1. Ba2ZnWS6 (Fm-3m): r²SCAN cell volume per atom 22.8 Å^3/atom
2. AsSe2S3F (P1): LDA cell volume per atom 20.8 Å^3/atom
3. Zn2Cu3Ge (R-3m): r²SCAN cell volume per atom 13.4 Å^3/atom
4. Bi4As2S3 (P-3m1): rVV10 cell volume per atom 27.5 Å^3/atom
5. ordered Ge0.625Si0.375 (Cm), +2% (010) biaxial strain: LDA cell volume per atom 22.1 Å^3/atom
6. NbNS (Immm): PBEsol cell volume per atom 14.1 Å^3/atom
7. titanium(III) nitride (P-62m): GFN1-xTB (tight binding) cell volume per atom 9.8 Å^3/atom [expt.: TiN (Fm-3m): volume 9.51 Å³/atom (diffraction)]
8. ordered Cs0.5K0.5H (R3m): PBEsol cell volume per atom 25.7 Å^3/atom
9. ordered NaBr0.5Cl0.5 (P4/nmm), 4:4 superlattice: r²SCAN cell volume per atom 24.0 Å^3/atom
10. NbRu2Al (Fm-3m): PET-MAD-S 1.6 (machine-learned potential) cell volume per atom 14.6 Å^3/atom [expt.: volume 14.43 Å³/atom (diffraction)]
11. Pt2AgGa (I4/mmm): PBEsol cell volume per atom 15.1 Å^3/atom
12. Ta2Mo3IrAl2 (P4mm): PBEsol cell volume per atom 15.5 Å^3/atom